{"compound": "tetragonal Ti2Ag", "space_group": "I4/mmm", "method": "HSE06", "remark": "doubtful: it includes the strain energy of another functional's geometry", "formation energy [eV/atom]": 0.0, "lab value": "formation enthalpy = -6.901 kJ/mol, or -0.02384 eV/atom (powder, direct synthesis calorimetry)"}
{"compound": "monoclinic Cd3Sn2Te5", "space_group": "C2/m", "method": "PET-OMAD-S (machine-learned potential)", "formation energy [eV/atom]": -0.3}
{"compound": "tetragonal Sc4AlN5", "space_group": "I4/m", "method": "LDA", "remark": "doubtful: it includes the strain energy of another functional's geometry", "formation energy [eV/atom]": -2.2}
{"compound": "rhombohedral RbScC2O6", "space_group": "R-3", "method": "RPA@r2SCAN", "formation energy [eV/atom]": -2.2}